We ran DFT (LDA) on MgSnSe2 [P4mm] (remark: without LO-TO splitting) and found that its top optical phonon is 285 cm⁻¹.

We ran DFT (PBEsol) on cubic O3PbTi (remark: without LO-TO splitting) and found that its top optical phonon is 490 cm⁻¹. Experimentally, O3PbTi (tetragonal perovskite, P4mm) has a highest zone-centre phonon of 626.8 cm⁻¹ (ceramic, 300 K, unpolarised Raman).

When Z-phase CrNNb is calculated with PET-MAD-S 1.6 (machine-learned potential) (remark: without LO-TO splitting), the top optical phonon is 623 cm⁻¹.

We ran DFT (PBE) on cubic S2Sn [Fd-3m] (+0.5% biaxial strain in the (001) plane) (remark: without LO-TO splitting) and found that its top optical phonon is 303 cm⁻¹. Experiment gives unstrained S2Sn (P-3m1) a highest zone-centre phonon of 339 cm⁻¹ (single crystal, room-temperature far-infrared reflectivity).

We ran SevenNet-l3i5 (machine-learned potential) on orthorhombic CoGeNiSi [Pmn21] (remark: without LO-TO splitting) and found that its top optical phonon is 386 cm⁻¹.

When InS [Pnnm] (+1.2% biaxial strain in the (100) plane) is calculated with MACE-MPA-0 (machine-learned potential) (remark: doubtful: it relaxed to a cell whose proportions differ from the given one's by over 8%; without LO-TO splitting), the top optical phonon is 299 cm⁻¹. In the lab, unstrained InS (Pnnm) shows a highest zone-centre phonon of 317.6 cm⁻¹ (single crystal, 300 K, Raman scattering).

When zinc blende NNb is calculated with DFT (PBE) (remark: without LO-TO splitting), the top optical phonon is 422 cm⁻¹.

We ran DFT (LDA) on cubic ordered CuI0.25Cl0.75 [P-43m] (remark: without LO-TO splitting) and found that its top optical phonon is 252 cm⁻¹.

We ran MACE-MPA-0 (machine-learned potential) on orthorhombic Ir2NbO8W [Pmmm] (remark: without LO-TO splitting) and found that its top optical phonon is 634 cm⁻¹.

We ran SevenNet-0 (machine-learned potential) on tetragonal GeSi5 [I-4m2] (-0.75% biaxial strain in the (001) plane) (remark: without LO-TO splitting) and found that its top optical phonon is 404 cm⁻¹.

We ran SevenNet-l3i5 (machine-learned potential) on monoclinic Bi3Sb5 [Cm] (Cm order with 58% unlike pairs) (remark: without LO-TO splitting) and found that its top optical phonon is 142 cm⁻¹.

When ScAl3O6 [R3] is calculated with MACE-MPA-0 (machine-learned potential) (remark: without LO-TO splitting), the top optical phonon is 704 cm⁻¹.